Calculated properties

Li₂ZnGeS₂Se₂ (space group Fmm2, orthorhombic)
functional: SevenNet-l3i5 (machine-learned potential)
formation enthalpy: -0.82 eV per atom

V₆Ga₂C (space group I4/mmm, tetragonal)
functional: PBEsol
formation enthalpy: -0.31 eV per atom

LiAgGe₂ (space group P6̄m2, hexagonal)
functional: r2SCAN
formation enthalpy: 0.52 eV per atom

Sn3Ge3Se5Te (space group P4mm)
functional: PET-OMAD-S (machine-learned potential)
formation enthalpy: -0.30 eV per atom

Cu2GaAlS4 (space group I-4)
functional: MACE-MPA-0 (machine-learned potential)
formation enthalpy: -0.71 eV per atom

TaGe (space group F4̄3m, cubic)
functional: r2SCAN
formation enthalpy: 0.97 eV per atom

Sr₂SnBi₂ (space group Immm, orthorhombic)
functional: PBEsol
formation enthalpy: -0.69 eV per atom

Mg3S2Se (space group P-4m2)
functional: PBEsol
formation enthalpy: -1.34 eV per atom

ScP (scandium phosphide) (space group P6̄m2, hexagonal)
functional: HSE06
remark: doubtful: it includes the strain energy of another functional's geometry
formation enthalpy: -1.34 eV per atom
lab value: ScP (Fm-3m): formation enthalpy = -343 kJ/mol, or -1.78 eV/atom (298 K, Knudsen effusion at 1767-2209 K)

Na₂LaScTe₄ (space group P2/m, monoclinic)
functional: HSE06
formation enthalpy: -1.48 eV per atom

La₅TiSe₄ (space group I4/m, tetragonal)
functional: PBEsol
formation enthalpy: -1.36 eV per atom

MoReS4 (space group P-6m2)
functional: LAK
remark: doubtful: it includes the strain energy of another functional's geometry
formation enthalpy: -0.64 eV per atom

Hf₂V₃Rh (space group R3̄m, rhombohedral)
functional: PBEsol
formation enthalpy: -0.35 eV per atom

3R-silver indium oxide
functional: PBEsol
formation enthalpy: -1.11 eV per atom

Ba₂AgIn₄Al₃ (space group P4̄m2, tetragonal)
functional: r2SCAN
formation enthalpy: -0.38 eV per atom

NaAg3ZrSe2S2 (space group Cmm2)
functional: LDA
formation enthalpy: -0.74 eV per atom

MnFePt₄Ga₂ (space group P4/mmm, tetragonal)
functional: HSE06
remark: doubtful: it includes the strain energy of another functional's geometry
formation enthalpy: -0.75 eV per atom

AuZrP2 (space group P4/nmm)
functional: r2SCAN
formation enthalpy: -0.62 eV per atom

Sr2RhH5 (space group I4mm)
functional: LDA
formation enthalpy: -0.82 eV per atom

ZrPt₂ (space group Immm, orthorhombic)
functional: HSE06
formation enthalpy: -1.18 eV per atom

Ca3MgGa16 (space group Pm)
functional: PBEsol
formation enthalpy: -0.27 eV per atom

AgIn (space group P6/mmm, hexagonal)
functional: MS1
formation enthalpy: -0.05 eV per atom

W5Co (space group Cmmm)
functional: LDA
remark: doubtful: it includes the strain energy of another functional's geometry
formation enthalpy: 0.15 eV per atom

CaAg₂SnS₄ (space group I222, orthorhombic)
functional: AM05
formation enthalpy: -0.66 eV per atom